First-principles data

Task: estimate the r²SCAN result for the (11-1) surface plane of ruarsite (RuAsS) (P21/c) (remark: may be polar).
Answer: surface formation energy 1.42 J m-2

Q: What does r²SCAN give for Mg4Sc2Zr3N9 (Immm) (remark: the magnetic order is undecided)?
A: The total magnetic moment per atom is 0.00 μB per atom.

Q: What does r2SCAN, on the structure from r2SCAN give for Na8InGa17(N3)8N18 (Pm)?
A: The ε_∞ (r2SCAN) is 3.89.

Task: estimate the HSE06 result for Tl4SrTe3 (I4/mcm).
Answer: computed minimum direct energy gap 1.16 eV

Task: estimate the rev-vdW-DF2 result for Cd4Te3I2 (I-4m2).
Answer: computed energy band gap 0.93 eV

Q: What does r²SCAN give for SnTa2O6 (R3m)?
A: The average volume per atom is 13.6 Å^3/atom.
Experimentally, SnTa2O6 (Cc) has a volume of 12.85 Å³/atom (diffraction).

Task: estimate the r2SCAN+rVV10 result for Tl2MgSnSe4 (I-42m).
Answer: average volume per atom 27.5 Å^3/atom

Q: What does G₀W₀@r2SCAN give for InGeSiP (Pmn21) (start: r²SCAN)?
A: The lowest direct QP gap from one-shot GW starting from r2SCAN is 1.48 eV and the direct QP gap minus fundamental QP gap (G_0W_0 from r2SCAN) is 0.00 eV.

Task: estimate the r2SCAN+U result for Ni3SiO6 (R3).
Answer: total magnetic moment per atom 0.40 μB per atom

Task: estimate the r2SCAN+rVV10 result for KBa2InTe3 (R3m).
Answer: E_f -1.45 eV/atom

Q: What does r²SCAN give for the (001) surface of Sc5As4Te (Immm)?
A: The surface formation energy is 0.73 J m-2.

Q: What does DD-RSH-CAM with spin-orbit coupling give for SrSc2O4 (Cmcm)?
A: The computed energy band gap is 5.86 eV.